r2SCAN run on Ti2CrN3 (Immm) finished: density of states within about 0.2 eV of the Fermi level = 0.346 states/eV per atom, spin polarisation near the Fermi level = -13.75 %, largest spin moment on one atom = 2.519 μB
PBEsol run on rock-salt NaF, (001) face, film thickness 4.7 Å finished: electron affinity = 1.11 eV
PBEsol run on SiC7 (P-42m), neutral point defect V(Si), -1% biaxial strain in the (001) plane, 32-atom supercell finished: net spin moment of the cell = 2 μB, largest spin moment on one atom = 0.174 μB
PBEsol run on Y3Pd4 (R-3), Ni substituting for Pd (site 2 of 3), 1 in 16 finished: density of states within about 0.4 eV of the Fermi level = 0.518 states/eV per atom
PBE run on PbAl2HfO6 (P-3m1), (11-20) face, film thickness 7.0 Å finished: electron affinity = 2.88 eV
optB88-vdW run on ordered Hf0.5Zr0.5SnS4 (Pm), 2D form, 2 ML finished: hole mass (harmonic mean over directions) = 0.483 m_e
PBEsol run on FeCoNi (I4mm), (100) face, film thickness 4.9 Å finished: surface energy = 2.80 J/m2
PBE+D3(BJ) run on WSeS (C2/m), 2D form, layer count 1 finished: computed smallest direct gap = 1.794 eV [experiment: WSeS (alloy, P63/mmc): optical gap = 1.77 eV (1 layer, micro-photoluminescence peak)]
r2SCAN run on NaPd3O4 (Pm-3n), neutral point defect Pd(Na), 32 atoms per supercell, pure elements as reference finished: formation energy = 4.64 eV
PW91 run on CaBe2Ge2 (P4/nmm), (100) face, film thickness 6.0 Å finished: density of states within about 0.2 eV of the Fermi level = 0.396 states/eV per atom
rev-vdW-DF2 run on TiSnS4 (P2/m), 2D form, layer count 1 finished: work function = 6.43 eV
PET-MAD-S 1.6 (machine-learned potential) run on BP, 2D form finished: mean in-plane Young's modulus of the sheet = 142.4 N/m